DFT results

formula  space group  theory  result  measured
Ag$_{5}$Br$_{5}$Cl$_{2}$  No. 2  r²SCAN+rVV10  magnetization M 0.08 Bohr magnetons per atom  -
GeLa$_{2}$Si$_{3}$Zn$_{4}$  No. 115  r2SCAN  bare plasma frequency ω$_{pl}$ 4.59 eV; v$_{F}$,rms 7.74 ×10⁵ m/s; ρ$_{0λ}$ product 20.0 ×10⁻¹⁶ Ω m²; plasma frequency along the direction where it is lowest 1.82 eV; Drude plasma energy (maximum over directions) 5.47 eV; ρλ product along the best axis 14.4 ×10⁻¹⁶ Ω m²  -
Ba$_{6}$BrI$_{3}$P$_{2}$  No. 12  r²SCAN+rVV10  5p-projected electron count per Ba site in the occupied bands 6.0; barycentre of the filled part of the Ba 5p band referenced to the Fermi energy -14.76 eV; 3p-projected electron count per P site in the occupied bands 5.0; barycentre of the filled part of the P 3p band referenced to the Fermi energy -2.30 eV; 5p-projected electron count per I site in the occupied bands 5.7; barycentre of the filled part of the I 5p band referenced to the Fermi energy -5.47 eV  -
chromium(IV) fluoride (CrF$_{4}$)  No. 14  r²SCAN+U+rVV10  Pugh ratio (K/G) 1.24; speed of longitudinal sound waves 4.50 km/s; shear sound velocity 2.80 km/s; average sound velocity 3.09 km/s; Debye temp. 407 K; glass limit of κ$_{lat}$ 1.1 W m-1 K-1  -
La$_{3}$Ni$_{2}$P$_{4}$Ru$_{2}$  No. 164  r2SCAN  interband ε$_{2}$ averaged over 800–2500 nm 22  -
MoMn3N  Pm-3m  r2SCAN  average QTAIM atomic volume of Mo 18.2 Å3; average QTAIM atomic volume of Mn 11.1 Å3; average QTAIM atomic volume of N 8.9 Å3  -
Cu$_{2}$F$_{6}$Rb$_{3}$  No. 139  r²SCAN+U  spectral reflectance R(λ) at 450 nm 4 %; spectral reflectance R(λ) at 550 nm 4 %; spectral reflectance R(λ) at 633 nm 3 %; spectral reflectance R(λ) at 650 nm 3 %  -
Au$_{6}$HfY  No. 25  r2SCAN  modulus of rigidity (G) 41.2 GPa; elastic modulus 112 GPa; Poisson's ratio ν 0.36; density 16 g/cm³; bulk modulus 135 GPa; universal anisotropy index A^U 0.45  -
ordered Ga0.5Al0.5Bi  I-42d  r²SCAN+rVV10  density of states at the Fermi level 0.003 per eV per atom  -
GaPd$_{12}$Sn$_{3}$  No. 123  r2SCAN  absorptive part of the interband relative permittivity at 3 eV 12; absorptive part of the interband relative permittivity at 5 eV 5.3  -
F$_{3}$LiV  No. 161  r²SCAN+U shifted to the HSE06 gap  lowest photon energy with direct absorption coefficient α$_{dir}$ ≥ 1 μm⁻¹ 4.62 eV; computed excess of the optical onset over the energy gap 0.85 eV; lowest photon energy with direct absorption coefficient α$_{dir}$ ≥ 10 μm⁻¹ 5.12 eV; coefficient of direct absorption for 589 nm light 0.00 per μm; limiting efficiency of a 0.5-micrometre-thick solar cell based on the direct absorption spectrum 0.0 %  -
KRaTaS4  P21/m  r²SCAN+rVV10  3p-projected electron count per K site in the occupied bands 6.0; occupied K 3p band centre relative to the VBM -12.68 eV; 5d-projected electron count per Ta site in the occupied bands 3.7; 3p-projected electron count per S site in the occupied bands 4.8; occupied S 3p band centre relative to the VBM -1.51 eV  -
Al$_{3}$Ca$_{2}$Cu$_{7}$  No. 10  r2SCAN  mean atoms-in-molecules (AIM) charge on Ca 1.38 e; mean atoms-in-molecules (AIM) charge on Cu -0.82 e; mean atoms-in-molecules (AIM) charge on Al 0.99 e  -
low-temperature argyrodite Cu$_{8}$GeS$_{6}$  -  r2SCAN  average volume per atom 15.8 Å3/atom  volume = 16.15 Å³/atom (293 K, diffraction)
Br$_{12}$Sb$_{2}$Tl$_{5}$  No. 12  r²SCAN+rVV10  mean atoms-in-molecules (AIM) charge on Tl 0.74 e; mean atoms-in-molecules (AIM) charge on Sb 1.41 e; mean atoms-in-molecules (AIM) charge on Br -0.54 e  -
Co$_{2}$CrF$_{8}$Na  No. 65  r²SCAN+U  ΔE$_{f}$ -2.69 eV atom⁻¹  -
In$_{2}$Zr  No. 65  r2SCAN  absorptive part of the interband relative permittivity at 3 eV 18; absorptive part of the interband relative permittivity at 5 eV 11  -
As$_{2}$NbNi$_{4}$  No. 136  r2SCAN  volume-normalised absorption cross-section of a small spherical particle in water over 400–700 nm 15 μm²/μm³; volume-normalised absorption cross-section of a small spherical particle in water over 700–1350 nm 5.6 μm²/μm³  -
Ba$_{2}$C$_{2}$F$_{3}$O$_{6}$Y  No. 60  r2SCAN  VB1–VB2 splitting 0.00 eV  -
Cu$_{3}$SbTe$_{4}$  No. 121  r²SCAN+rVV10  mean atoms-in-molecules (AIM) charge on Cu 0.20 e; mean atoms-in-molecules (AIM) charge on Sb 0.49 e; mean atoms-in-molecules (AIM) charge on Te -0.27 e  -
RhZr$_{2}$  No. 62  r2SCAN  reflectance trough wavelength 450 nm; reflectivity at the dip 46 %  -
C22H28F2O9  C2  HSE06  computed smallest valence-to-conduction band separation at the same k-point 5.00 eV; computed E$_{g}$^SOC 5.00 eV  -
Na$_{2}$O$_{4}$TiZn  No. 82  r2SCAN  effective mass of holes in the a–b plane 2.7 m₀; m$_{h}$* (∥ c) 15 m₀  -
NaAlVF6  P-31c  r²SCAN+U  magnetization M 0.00 Bohr magnetons per atom  -